- Fe-Co compound Fe2Co5 in I4/mmm, No. 139, -1% biaxial strain in the (001) plane: PET-OMat-S (machine-learned potential) strain-induced change in total energy 1.153 meV/atom, direction-averaged in-plane stress σ_ip (positive for tension) -1.777 GPa
- W2MoTe2SSe3, 2D form, +1.5% biaxial strain in its plane: PBE conduction-band effective mass 0.39 m0
- CdZn2SSe2 in P3m1: PET-OMat-S (machine-learned potential) volume 24.4 Å³ per atom
- Ga4AsN3 in Cm, No. 8: LDA calculated bandgap 0.00 eV
- niobium phosphide in I41md, No. 109: PET-OMat-S (machine-learned potential) (remark: without LO-TO splitting) top zone-centre optical mode 366 cm^-1 [expt.: highest zone-centre phonon = 389.2 cm⁻¹ (non-centrosymmetric body-centred tetragonal (NbAs type), single crystal, 300 K, polarized micro-Raman)]
- In3GaP2As2 in R3m: vdW-DF-C09 volume 26.1 Å³ per atom
- KTiPBr in R3m, No. 160: PBEsol volume 23.4 Å³ per atom
- Cs4Si3S3 in Fmm2, No. 42: PET-OMat-S (machine-learned potential) formation energy per atom -0.52 eV/atom
- Ti3PtSi4 (titanium platinum silicide) in Pm, No. 6: WC mean density of states in a window of roughly ±0.2 eV centred on E_F 0.633 states/eV per atom
- Cr2OTeI2 in Pmm2, No. 25: PBEsol mean density of states in a window of roughly ±0.2 eV centred on E_F 0.542 states/eV per atom, near-E_F spin polarization 88.20 %, largest local magnetic moment (spin contribution) 3.795 μB
- ordered Sc0.75In0.25N in C2/m, No. 12: r2SCAN conduction-band effective mass 0.47 m0
- CuGaS2 in P4/mmm, -1.6% uniaxial strain along [001]: LDA volume 14.8 Å³ per atom [expt.: unstrained CuGaS2 (I-42d): volume = 18.75 Å³/atom (diffraction)]
- VAsO5 in P-1, +2% biaxial strain in the (001) plane: vdW-DF2 (remark: doubtful) m_h* (harmonic average over directions) 7.569 m0
- rock-salt tin(II) sulfide in Fm-3m, No. 225: PBEsol (remark: doubtful) VRH shear modulus G 31.50 GPa, Young's modulus E in the Hill approximation 81.54 GPa, second-order elastic constant C11 159.0 GPa, second-order elastic constant C12 19.68 GPa, second-order elastic constant C44 17.31 GPa, Poisson's ratio from the Hill-averaged bulk and shear moduli 0.294 [expt.: SnS (Pnma): shear modulus = 23.1 GPa (at room temperature, from the speeds of sound, on a sintered polycrystal), Young's modulus = 39.6 GPa (ultrasonic pulse echo), Poisson's ratio = 0.37 (ultrasonic pulse echo)]
- Lu-Gd-In compound LuGdIn2 in Fm-3m, No. 225: r2SCAN magnetic moment 1.86 μ_B/atom
- TaNb4CrN6 (tantalum niobium chromium nitride) in P3m1, No. 156, +1.6% uniaxial strain along [11-20]: PET-MAD-S 1.6 (machine-learned potential) volume 10.6 Å³ per atom